CuAu-ordered Ga2AsP; r²SCAN; calculated band gap: 1.55 eV; vs experimental value: Ga2AsP (alloy, F-43m): band gap 2.0 eV (300 K)
Al1 Ti3 (space group Pmmn); PBEsol; phonon-limited resistivity at 300 K: 85.8 μΩ cm; vs experimental value: Al1 Ti3 (P63/mmc): resistivity 210 μΩ cm
Ru2Ni2GeSi (space group P4mm); PBEsol; lowest optical phonon at the zone centre (negative if imaginary): 112.0 cm⁻¹
RbGaC2O6 (space group R-3), on the lattice of RbAlC2O6; PBEsol; static dielectric constant: 6.9
Ac1 In1 Se2 (space group P2_1/m), on the lattice of AcInTe2; PBEsol; calculated band gap: 1.30 eV
Ti4WCu3 (space group P4/mmm); MACE-MPA-0 (machine-learned potential); volume: 15.0 Å³/atom
S1 Se7 Sn4 (space group R3m); r²SCAN; volume: 26.8 Å³/atom
Ga2AlBP4 (space group P3m1), +3% biaxial strain in the (10-10) plane; PET-MAD-S 1.6 (machine-learned potential); energy relative to the unstrained cell: 21.22 meV/atom; mean in-plane stress, positive in tension: 5.926 GPa
Ba1 O6 Pb1 W1 (space group P312); LDA+U; volume: 15.9 Å³/atom
Mg2 S1 Se3 Te1 Zn3 (space group Cm); PBEsol (remark: doubtful); hole mass (harmonic mean over directions): 0.586 m_e
Ag2 I4 Sr1 (space group C2/m); PBEsol; volume: 38.0 Å³/atom
Co2 In1 Mn1 (space group Fm-3m); PBEsol+DMFT; largest lasting moment of a d shell in the paramagnet: 3.586 μB; largest instantaneous moment of a d shell: 3.740 μB
Al5 P2 Sb3 (space group R3m); PBEsol; volume: 25.5 Å³/atom
Co2 Ni2 Ru1 (space group C2/m); PBEsol+DMFT; largest lasting moment of a d shell in the paramagnet: 0.993 μB; largest instantaneous moment of a d shell: 1.697 μB; mass enhancement of the quasiparticles: 2.351
Pt1 Ru1 Sc1 Zr1 (space group I-4m2); HSE06; calculated band gap: 0.00 eV
Au1 Ni1 Te1 (space group P4/nmm); HSE06; volume: 18.3 Å³/atom